DFT results

| crystal | symmetry | case | theory | remark | theoretical smallest direct gap [eV] | measured |
|---|---|---|---|---|---|---|
| LiC | Immm | (010) surface, 16.9 Å film | HSE06@PBE | - | 4.093 | - |
| SiO<sub>2</sub> | Cc | (010) slab, 8.8 Å thin film | HSE06@PBE | - | 3.505 | bulk SiO2 (P42/mnm): optical gap 8.75 eV (single crystal, 290 K, optical absorption threshold) |
| Bi<sub>2</sub>Sb<sub>2</sub>S<sub>3</sub>Te<sub>3</sub> | Cm | sheet, 1 layer thick | PBEsol+D3(BJ) | - | 1.119 | - |
| α-quartz GeO2 | P3221 | (0001) surface, 9.6 Å film | r²SCAN | - | 4.088 | bulk GeO2 (hexagonal, quartz type, P3121): band gap 6.6 eV |
| B1 ScN | - | (001) slab, 6.8 Å thin film | HSE06+D3(BJ) | - | 1.196 | bulk ScN (rock-salt, Fm-3m): smallest direct gap 2.1 eV |
| alpha-LiGaO2 | R-3m | (11-20) surface, 4.3 Å film | HSE06@PBE | - | 3.799 | LiGaO2 (Pna21): optical gap 5.6 eV (at an unstated temperature, on a sample made by ion exchange) |
| AlAs | - | (110) film, ≈12 Å thick, As → Sb substitution at the outermost As sites | HSE06@PBE | - | 1.636 | - |
| LaYO<sub>3</sub> | P3m1 | - | PBE | - | 4.461 | - |
| sphalerite-type CdSe | - | (110) slab, 8.8 Å thin film | revPBE | - | 1.420 | bulk CdSe (zincblende, F-43m): band gap 1.7 eV (300 K) |
| GeSnSSe | R3m | - | HSE06@PBE | - | 0.504 | - |
| TaSTe | F-43m | (001) slab, 10.6 Å thin film | PBE | doubtful: the gap is so narrow that the bands may be crossed or inverted | 0.048 | - |
| ZnS | P4<sub>2</sub>/mnm | (001) slab, 11.4 Å thin film | HSE06@PBE | - | 3.580 | bulk ZnS (zinc-blende, F-43m): band gap 3.67 eV (298 K, direct, optical absorption) |
| 1T-SnSe<sub>2</sub> | P-3m1 | sheet, 5 layers thick | r²SCAN | - | 1.128 | bulk SnSe2 (CdI2 type, P-3m1): smallest direct gap 1.62 eV (single crystal, 300 K, forbidden direct transitions, optical absorption edge) |
| In2AlPAs2 | Cm | (010) surface, 8.2 Å film | HSE06@PBE | - | 2.090 | - |
| MgIn<sub>2</sub>HfO<sub>6</sub> | P-3m1 | (11-20) slab, 5.2 Å thin film | HSE06@PBE | - | 3.310 | - |
| Ta<sub>2</sub>O<sub>5</sub> | Cmmm | (010) slab, 19.7 Å thin film | PBE | - | 1.993 | bulk Ta2O5 (Amm2): band gap 4.0 eV (powder, diffuse reflectance) |
| ordered PbS<sub>0.5</sub>Se<sub>0.5</sub> | R-3m | - | HSE06@PBE | - | 0.809 | PbS0.5Se0.5 (alloy, Fm-3m): band gap 0.33 eV (300 K) |
| ordered Mg<sub>0.5</sub>Cd<sub>0.5</sub>Te | P3m1 | - | HSE06@PBE | - | 2.035 | - |
| ordered Ga<sub>0.5</sub>Al<sub>0.5</sub>N | P3m1 | - | PBEsol | - | 2.729 | - |
| alpha-MoO<sub>3</sub> | Pnma | - | r2SCAN+rVV10 | - | 2.968 | MoO3 (orthorhombic alpha-MoO3, Pnma): smallest direct gap 3.2 eV (nanostructure, diffuse reflectance spectroscopy) |
| GeSi2 | P3m1 | (11-20) surface, 5.9 Å film, hydrogen-capped | HSEsol | - | 2.137 | - |
| MgSn<sub>5</sub>O<sub>6</sub> | Pmm2 | - | HSE06@PBE | - | 2.175 | - |
| wolframite-type ZnWO<sub>4</sub> | - | (001) slab, 7.5 Å thin film | PBE | - | 2.932 | - |
| tetragonal SiS<sub>2</sub> | I-42d | (110) slab, 8.0 Å thin film | HSE06@PBE | - | 3.487 | - |